Compound; Space group; Case; Theory; Result; experimental value
orthorhombic TiBaO₃; -; -; CHGNet 0.3.0 (machine-learned potential); mean atomic volume 13.6 Å^3/atom; volume = 12.87 Å³/atom (diffraction)
tetragonal SnGe₂SiO₈; P4̄, No. 81; -; HSE06+BSE; "Eb (lowest direct exciton) 1.649 eV; lowest dipole-allowed exciton energy 3.607 eV; index of refraction n at a wavelength of 589 nm accounting for electron-hole attraction 1.686"; -
LiNaMoO4; I-4; -; DFT-r2SCAN; "lattice parameter along the a axis 5.225 angstrom; c 8.180 angstrom; crystallographic density Dx 2.823 g/cc; average nearest-neighbour interatomic distance 1.879 angstrom"; -
tetragonal Pd₂Nb₃; I4/mmm, No. 139; (001)-plane biaxial strain: -1.5%; DFT-r2SCAN; "lattice parameter along the a axis 2.753 angstrom; c 21.39 angstrom; crystallographic density Dx 10.07 g/cc; average nearest-neighbour interatomic distance 2.753 angstrom; d_min(Pd–first shell) 2.753 angstrom; longest Pd–neighbour distance in the first coordination sphere 2.877 angstrom"; unstrained Nb0.6Pd0.4 (alloy, α-Mn type, I-43m): density = 10.2 g/cm³